First-principles data

NdCr4P2 [P42/mnm] / GGA-PBE / atomic volume 15 A^3/atom
MgBi [P-6m2] / PET-OMAD-S (machine-learned potential) / atomic volume 27 A^3/atom
ordered Mg0.5Zn0.5O [P3m1], +3.6% uniaxial strain along [0001] / rigid-ion Morse (force field) / energy difference ΔE with respect to the unstrained lattice 4.158 meV/atom / uniaxial tensile stress (negative in compression) 3.478 GPa
wurtzite NiO, on the lattice of ZnO / GGA-PBE / magnetic moment per atom 1.0 μB/atom
TiRuO3 [R3c], at 7.5 GPa / GLLB-SC / calculated lowest direct bandgap 1.186 eV
Sr2HfTiO6 [P4/m] / GGA-PBEsol / lattice constant a 5.596 Å / c 4.053 Å / mass per unit volume 6.510 g/cm^3 / average distance from each atom to its closest neighbor 2.105 Å / min. Sr–1NN distance 2.614 Å / longest Sr bond length in the first coordination shell 3.071 Å
TaCo [P-6m2] / GGA-PBEsol / Fermi-surface average of vF 2.781 10⁵ m/s / near-EF spin polarization -19.32 % / maximum spin magnetic moment on a single atom 0.727 μB
SiGe [F-43m], on the lattice of SiSn / optB88-vdW / bulk modulus K 15 GPa
cubic CaTiO3 / GGA-PBEsol (remark: without LO-TO splitting) / highest-frequency Γ mode without LO–TO splitting 589 cm^-1
NbW3S8 [P-6m2] / GFN1-xTB (tight binding) / elastic constant C33 85.67 GPa / elastic constant C44 6.46 GPa
TiWN2 [R-3m], at 4.5 GPa / GGA-PBE / calculated band-gap energy 0.0 eV
SrNi2As2 [I4/mmm], +2.4% biaxial strain in the (001) plane, other dimensions held / GGA-PBE / calculated band-gap energy 0.0 eV [measured: unstrained SrNi2As2 (I4/mmm): band gap = 0 eV (a metal, no gap)]
chalcopyrite BeSiN2 [I-42d], +1.6% uniaxial strain along [001] / LDA / hole effective mass (harmonic mean over directions) 0.825 m0
β-Cu2HgI4 [I-42m] / r²SCAN / hole effective mass (harmonic mean over directions) 0.524 m0
ordered AuCl0.8Br0.2 [I4/mmm] / GGA-PBEsol / atomic volume 22 A^3/atom
LiPZr2O6 [P4/mmm] / AM05 (remark: doubtful: the gap is so narrow that the bands may be crossed or inverted) / calculated lowest direct bandgap 0.668 eV
PbSn2SSe2 [P-3m1], -1.2% biaxial strain in the (11-20) plane / GGA-PBEsol / lowest zone-centre optic mode frequency (negative when imaginary) 37.14 cm^-1
Bi7Br3 [C2/m], on the lattice of Sb7Br3 / PBE+D3(BJ) (remark: doubtful) / total DOS at the Fermi energy 0.439 states/eV per atom
Ba3CdV2O9 [P-3m1] / GGA-PBE (remark: doubtful) / hole effective mass (harmonic mean over directions) 1.083 m0
Y2OTe2 [P-6m2], +1% uniaxial strain along [0001] / GGA-PBE / energy difference ΔE with respect to the unstrained lattice 1.368 meV/atom / uniaxial tensile stress (negative in compression) 1.535 GPa
Zr2GeSiO8 [I-4] / AM05 (remark: doubtful: it includes the strain energy of another functional's geometry) / E_form -2.9 eV per atom
CuSnAl2S5 [P3m1] / rev-vdW-DF2 / E_form -0.8 eV per atom
Ru, at 4 GPa / GFN1-xTB (tight binding) (remark: without LO-TO splitting) / highest-frequency Γ mode without LO–TO splitting 217 cm^-1
KCdF3 [Pm-3m], on the lattice of KMnF3 / SevenNet-0 (machine-learned potential) / G_Hill 23.53 GPa / Young's modulus E in the Hill approximation 65.99 GPa / elastic constant C11 212.9 GPa / elastic constant C12 61.80 GPa / elastic constant C44 7.80 GPa / ν_VRH 0.402